First-principles data

## tetragonal SrMgGe in P4/nmm
DFT-PBE results
formation energy: -0.55 eV/atom

## orthorhombic Mg2PtO4 in Cmmm
DFT (r2SCAN) results
formation energy: -1.99 eV/atom

## monoclinic SmSbO4 in P2/c
DFT (r2SCAN) results
formation energy: -2.56 eV/atom

## tetragonal TiNbSb in I4/mmm
DFT-PBE results
formation energy: -0.38 eV/atom

## trigonal YCoI in P-3m1
r2SCAN+rVV10 results
formation energy: -0.86 eV/atom

## Th3P4-type U3As4
DFT-PBE results
formation energy: -0.77 eV/atom
experimental value: formation enthalpy -720 kJ/mol (298 K)

## ThTi2O6 in C2/m
DFT (r2SCAN) results
formation energy: -3.63 eV/atom
experimental value: formation enthalpy -3095 kJ/mol (monoclinic (thorutite), 298 K)

## cubic PbVO3 in Pm-3m
DFT-PBE results
formation energy: -1.85 eV/atom

## hexagonal Mg2NCl in P6_3/mmc
DFT (r2SCAN) results
formation energy: -1.38 eV/atom

## orthorhombic TaW5BeGe in Pmm2
DFT (r2SCAN) results
formation energy: 0.06 eV/atom

## hexagonal NaCuMn2O6 in P6_3/mcm
DFT (r2SCAN) results
formation energy: -1.69 eV/atom

## monoclinic Rb2Pb2O5 in C2/m
r2SCAN+rVV10 results
formation energy: -1.29 eV/atom

## KClO3 in Pnma
DFT (r2SCAN) results
formation energy: -0.81 eV/atom
experimental value: KClO3 (P21/m): formation enthalpy -391 kJ/mol (298 K)

## BaMg(CO3)2 in R-3c
DFT-PBE results
formation energy: -2.16 eV/atom
experimental value: formation enthalpy -2351 kJ/mol (298.15 K, temperature dependence of the solubility product)

## monoclinic Na3Mn4Pd8O24 in C2/m
r2SCAN+U results
formation energy: -1.11 eV/atom

## orthorhombic Li6Sb in Immm
DFT-PBE results
formation energy: -0.22 eV/atom

## monoclinic Li7Fe4S8 in Cm
DFT (r2SCAN) results
formation energy: -1.03 eV/atom

## monoclinic HgSO4 in C2/c
r2SCANh results
formation energy: -1.12 eV/atom
experimental value: HgSO4 (orthorhombic, Pmn21): formation enthalpy -704.2 kJ/mol (298 K)

## tetragonal K3Mn2Sb2As2 in P4mm
DFT-PBE results
formation energy: -0.28 eV/atom

## hexagonal YOs2Ir3 in P6/mmm
DFT (r2SCAN) results
formation energy: -0.04 eV/atom

## monoclinic VO(OH)2 in C2/c
r2SCAN+rVV10 results
formation energy: -1.87 eV/atom

## LiCo2Sb3As3 in R-3
DFT-PBE results
formation energy: -0.20 eV/atom

## monoclinic Rb2LuInBr6 in Pc
r2SCAN+rVV10 results
formation energy: -1.78 eV/atom

## hexagonal Rb2LiMoCl6 in P-6m2
r2SCAN+U+rVV10 results
formation energy: -1.85 eV/atom

## monoclinic Ta3Co2B4 in C2/m
DFT-PBE results
formation energy: -0.64 eV/atom

## fairfieldite (Ca2Mn(PO4)2·2H2O)
r2SCAN+U+rVV10 results
formation energy: -2.39 eV/atom

## CaSc2ZnN in P4/mmm
DFT (r2SCAN) results
formation energy: -0.85 eV/atom

## orthorhombic V3CrSiB4 in Pmmn
DFT-PBE results
formation energy: -0.68 eV/atom

## rhombohedral TiNi3 in R-3m
DFT (r2SCAN) results
formation energy: -0.46 eV/atom
experimental value: TiNi3 (P63/mmc): formation enthalpy -140.3 kJ/mol

## orthorhombic LiMnAs in Fddd
DFT (r2SCAN) results
formation energy: -0.69 eV/atom

## tetragonal Rb2ZrBr6 in I4/m
r2SCAN+rVV10 results
formation energy: -1.86 eV/atom

## orthorhombic K2NaOsO6 in Imm2
DFT (r2SCAN) results
formation energy: -1.42 eV/atom